DFT results

At the DFT (PBEsol) level, VGeP (space group No. 107) shows an electronic density of states near the Fermi level (within about 0.2 eV) of 0.465 states/eV per atom, a mean magnitude of the group velocity on the Fermi surface of 3.295 10⁵ m/s, a polycrystalline shear modulus in the Voigt-Reuss-Hill approximation of 120.6 GPa, a Hill Young's modulus EH of 285.6 GPa, an elastic stiffness constant C11 of 315.8 GPa and an elastic stiffness constant C12 of 105.0 GPa.
At the HSEsol level, Nb5W (space group No. 65) shows an electronic density of states near the Fermi level (within about 0.4 eV) of 0.952 states/eV per atom.
At the hybrid DFT (HSE06) level, TaPd2Ni (space group P4/mmm) (-3.6% biaxial strain in the (001) plane, other dimensions held) shows a lowest zone-center optical phonon frequency (negative if imaginary) of 123.3 cm-1.
At the DFT (r2SCAN) level, Nb4CN3 (space group No. 42) shows a ΔEf of -1.09 eV/atom.
According to DFT (PBEsol), MgSc3Ru2 (space group No. 123) has a volume of 18.4 A^3/atom.
At the DFT (PBEsol) level, K2CdGeO4 (space group I-4) shows a polycrystalline shear modulus in the Voigt-Reuss-Hill approximation of 15.06 GPa, a Hill Young's modulus EH of 41.08 GPa, an elastic stiffness constant C11 of 113.2 GPa, an elastic stiffness constant C12 of 33.38 GPa and an elastic stiffness constant C13 of 46.77 GPa.
According to BEEF-vdW, Cd6Zn2SSe7 (space group P3m1) (+4.5% biaxial strain in the (0001) plane) has a volume of 30.0 A^3/atom.
At the hybrid DFT (HSE06) level, TiPtCu (space group No. 129) (at the lattice parameters of TiPtAu) shows a calculated energy gap of 0.00 eV.
At the hybrid DFT (HSE06) level, TiCu2Zn (space group F-43m) shows a lowest zone-center optical phonon frequency (negative if imaginary) of 162.6 cm-1.
At the hybrid DFT (HSE06) level, ZnIr2Te4 (space group Fd-3m) shows a calculated Eg (direct) of 1.364 eV.
According to r²SCAN+SOC, TiZr4 (space group I4/m) has an electronic density of states near the Fermi level (within about 0.2 eV) of 1.393 states/eV per atom.
At the r²SCAN-L level, AgScS2 (space group No. 156) shows a ΔEf of -1.39 eV/atom.
In experiments on InSb (F-43m), the volume is 34.12 Å³/atom (diffraction). According to DFT (r2SCAN), indium antimonide has a volume of 35.2 A^3/atom.
According to PET-OMAD-S (machine-learned potential), ordered HgS0.4Se0.6 (space group No. 160) has a lowest zone-center optical phonon frequency (negative if imaginary) of 16.27 cm-1.
At the DFT (PBEsol) level, CuTiSn (space group No. 186) shows a volume of 16.4 A^3/atom.
According to optB88-vdW, SrAgSn3 (space group I4mm) (remark: doubtful: it includes the strain energy of another functional's geometry) has a ΔEf of -0.34 eV/atom.
According to DFT (r2SCAN), Fe2Sb (space group No. 129) has a net magnetization of 1.80 μB/atom.
When BaSrZnWO6 (Fm-3m) is measured, the band gap is 3.5 eV (powder, 295 K, diffuse reflectance). At the DFT (LDA) level, BaSrZnWO6 (space group No. 216) shows a calculated energy gap of 2.91 eV.
At the vdW-DF2 level, Bi2Sn3P6 (space group No. 160) shows a volume of 27.0 A^3/atom.
According to DFT (r2SCAN), BaZn3In (space group No. 107) has a ΔEf of -0.27 eV/atom.
According to TPSS, HfTi4VN6 (space group P3m1) has an electronic density of states near the Fermi level (within about 0.4 eV) of 0.487 states/eV per atom.
According to DFT (r2SCAN), LaSH (space group No. 187) has a CBM effective mass of 0.42 m₀.
According to hybrid DFT (HSE06), ordered HgS0.5Se0.25Te0.25 (space group No. 38) has a volume of 29.1 A^3/atom.
According to HSE03, LiBSe2 (space group No. 122) has a calculated Eg (direct) of 2.644 eV.
At the PET-MAD-S 1.6 (machine-learned potential) level, ScTlGeI6 (space group No. 149) shows a volume of 42.7 A^3/atom.
At the DFT (r2SCAN) level, ScRhZn4 (space group F-43m) (-1.2% uniaxial strain along [001]) (remark: doubtful) shows an ε(0) of 54.0.
At the OFR2 level, LaAuSn (space group P63mc) (+2% biaxial strain in the (0001) plane, other dimensions held) shows a strain energy Es of 12.98 meV atom⁻¹ and an average in-plane stress (σxx + σyy)/2 (tensile > 0) of 3.812 GPa.
According to r²SCAN0, Cu2CdSnSe3Te (space group No. 8) (-1.5% (010) biaxial strain, out-of-plane dimension fixed) has a calculated Eg (direct) of 1.486 eV.
According to PET-OMAD-S (machine-learned potential), PtAg3 (space group No. 194) has a volume of 16.1 A^3/atom.
According to DFT (r2SCAN), AlB4N3P2 (space group No. 160) (-3% (0001) biaxial strain) has a lowest zone-center optical phonon frequency (negative if imaginary) of 160.6 cm-1.
At the hybrid DFT (HSE06) level, Al2BNP2 (space group No. 8) shows a calculated energy gap of 0.95 eV.
At the HSE06+D3 level, GaBr2I (space group C2/m) (at 4 GPa) shows a calculated Eg (direct) of 3.853 eV.